First-principles data

compound	symmetry	system	theory	remark	volume [Å³ per atom]	observed
CuV2O6 (copper metavanadate)	P-1, #2	+2% [001] uniaxial strain	DFT (r2SCAN)	-	12.6	-
CaSiF6	R-3	+1% uniaxial strain along [0001]	hybrid DFT (HSE06)	doubtful: the pseudopotential, basis or grid may have caused an error	15.0	-
pyrite-type lead(IV) oxide	-	+1% (001) biaxial strain	WC	-	13.6	unstrained PbO2 (P42/mnm): volume = 13.88 Å³/atom (diffraction)
BiSc3O6	R-3	-	rSCAN	-	13.7	-